Calculated properties

Formula & Space group & System & Method & Result & measured \\
\hline
trigonal InGa4AlSb6 & P3m1 & - & GGA-PBE & a 4.439 Å; length of lattice vector c 21.80 Å & - \\
monoclinic ordered Cd0.6Hg0.4Te & Cm & arsenic substitutional on tellurium (site 4 of 5), on 1 of 15 sublattice sites & GGA-PBE & a 8.085 Å; b-axis lattice constant 4.667 Å; length of lattice vector c 19.21 Å; ⟨d⟩ from the doped site to its 4 NNs 2.625 Å; relative change in volume per atom -1.929 % & - \\
MnPtSb & P42/mmc & - & GGA-PBEsol & a 4.263 Å; length of lattice vector c 6.550 Å & - \\
cubic LuGa3 & Pm-3m & - & GGA-PBEsol & a 4.144 Å & a = 4.169 Å (diffraction) \\
orthorhombic ordered Sn0.75Ge0.25O2 & Immm & bismuth substitutional on tin (site 2 of 2), on 1 of 6 sublattice sites & LDA & a 6.321 Å; b-axis lattice constant 6.626 Å; length of lattice vector c 6.652 Å; ⟨d⟩ from the doped site to its 6 NNs 2.153 Å; relative change in volume per atom 3.290 % & - \\
fcc nickel & - & - & GGA-PBEsol & a 3.462 Å; ρ 9.394 g/cm3; average nearest-neighbour interatomic distance 2.448 Å; average distance from Ni to its 12 nearest neighbors 2.448 Å & a = 3.524 Å (fcc, 298 K), density 8.9 g/cm³ (fcc, 298 K) \\
trigonal CuZnO2 & P3m1 & - & GGA-PBEsol & a 3.182 Å; length of lattice vector c 5.256 Å & - \\
trigonal MgSn2Br6 & P-31m & - & LDA & a 7.020 Å; length of lattice vector c 6.208 Å & - \\